Calculated properties

| crystal | space group | case | functional | remark | result | expt. |
|---|---|---|---|---|---|---|
| kyanite (Al2SiO5) | P-1 | -2.4% uniaxial strain parallel to [100] | r²SCAN+D4 | - | conduction-band effective mass 0.42 m₀ | - |
| orthorhombic Nb5B6 | Cmmm | - | WC | - | mean density of states in a window of roughly ±0.4 eV centred on EF 0.288 states/eV per atom | - |
| Ca8CuNi3 | Pm | - | DFT-r2SCAN | - | heat of formation -0.08 eV/atom | - |
| tetragonal Ru6CoNi3 | P4mm | - | SevenNet-l3i5 (machine-learned potential) | - | compression modulus 235 GPa | - |
| tetragonal Li2BaNb2O7 | I4/mmm | in the Li2SrNb2O7 lattice | WC | - | calculated energy band gap 1.49 eV | - |
| hexagonal BaHfAs2 | P63/mmc | - | SevenNet-l3i5 (machine-learned potential) | - | lowest ω_opt(Γ) (< 0 if imaginary) 39.88 1/cm | - |
| tetragonal La2PtAuGa4Al8 | I4/mmm | - | DFT-PBEsol | - | heat of formation -0.62 eV/atom | - |
| monoclinic KLiPb2S3 | Cm | - | PET-MAD-S 1.6 (machine-learned potential) | - | G_Hill 5.52 GPa; polycrystalline Young's modulus (Hill) 13.69 GPa; Hill-averaged Poisson ratio 0.239; longitudinal wave speed cL in a polycrystal 1.957 km/s; transverse sound velocity vt of the polycrystalline aggregate 1.145 km/s; elastic Debye temperature θD 119.9 K | - |
| monoclinic Cr2TaNbC4 | P2/m | - | DFT-PBEsol | - | mean density of states in a window of roughly ±0.2 eV centred on EF 0.610 states/eV per atom; spin polarization P close to the Fermi level 36.10 %; G_Hill 183.9 GPa; polycrystalline Young's modulus (Hill) 455.3 GPa; highest spin magnetic moment among all atomic sites 1.523 μB; Hill-averaged Poisson ratio 0.238 | - |
| tetragonal BaMg2LaCu | P4/mmm | - | AM05 | - | heat of formation 0.09 eV/atom | - |
| orthorhombic Y5ScIn2O2 | Amm2 | - | DFT-HSE06 | - | average volume per atom 21.9 Å³/atom | - |
| ReSeTe | P-1 | - | rev-vdW-DF2 | doubtful | conduction-band effective mass 1.69 m₀ | - |
| orthorhombic H4Hg2N2BrCl | Pmm2 | - | DD-r²SCANH | - | calculated smallest valence-to-conduction band gap at the same k-point 4.575 eV | - |
| tetragonal SbO2 | I41/amd | in the BiO2 lattice | DFT-HSE06 | - | calculated energy band gap 0.00 eV | unstrained SbO2 (Pna21): band gap 3.26 eV (powder, UV-vis absorption at room temperature) |
| tetragonal WIr5Al4 | P4/mmm | - | PET-OMat-S (machine-learned potential) | - | G_Hill 134.4 GPa; polycrystalline Young's modulus (Hill) 341.5 GPa; elastic stiffness c11 462.8 GPa; elastic stiffness c12 114.9 GPa; elastic stiffness c13 185.8 GPa; elastic stiffness c33 338.0 GPa | - |
| Cr4CN | I-4m2 | - | MACE-MPA-0 (machine-learned potential) | - | heat of formation -0.17 eV/atom | - |